Pd₂BaP₂ (P4/mmm) (under 2 GPa pressure) was studied in DFT (PBEsol), where its mean atomic volume equals 19.5 Å³ per atom. ordered Sn₀.₅Ge₀.₂₅Si₀.₂₅ (P3m1) (+1% axial strain in the [0001] direction) was studied in GFN1-xTB (tight binding), where its mean atomic volume equals 27.7 Å³ per atom. Within DFT (PBEsol), PbPd₂Gd₂ (P4/mbm) is found to have a mean atomic volume of 22.2 Å³ per atom. As measured, PbPd2Gd2 (P4/mbm) has a volume of 22.54 Å³/atom (diffraction). ordered Sn₀.₂₅Ge₀.₇₅O₂ (Immm) was studied in DFT (PBEsol), where its mean atomic volume equals 10.1 Å³ per atom. gray As (R3̄m) (-1.2% axial strain in the [11̄00] direction) was studied in PBE+D3(BJ), where its mean atomic volume equals 20.8 Å³ per atom. In the lab, unstrained As (R-3m) shows a volume of 21.30 Å³/atom (4 K, diffraction). Within bond-order (force field), Cd2TeSe (Cm) (+3% uniaxial strain along [010]) is found to have a mean atomic volume of 30.9 Å³ per atom. Within PET-OMat-S (machine-learned potential), Mo₃W₂Nb₂ (R3m) (under 20 GPa pressure) is found to have a mean atomic volume of 15.8 Å³ per atom. Within AM05, fcc Ru is found to have a mean atomic volume of 13.3 Å³ per atom. When Ru (P63/mmc) is measured, the volume is 13.55 Å³/atom (diffraction). Sn₅Li₁₃ (P3̄m1) (-1.6% axial strain in the [11̄00] direction) was studied in DFT (r2SCAN), where its mean atomic volume equals 17.8 Å³ per atom. Experiment gives unstrained Sn5Li13 (P-3m1) a volume of 18.20 Å³/atom (diffraction). WCd₂C₂ (Imm2) was studied in PET-OMat-S (machine-learned potential), where its mean atomic volume equals 19.1 Å³ per atom. Within DFT (PBE), NbRuO₄ (Cmmm) is found to have a mean atomic volume of 11.5 Å³ per atom. rutile VO₂ was studied in DFT (PBEsol), where its mean atomic volume equals 9.7 Å³ per atom. Experimentally, it has a volume of 9.77 Å³/atom (diffraction).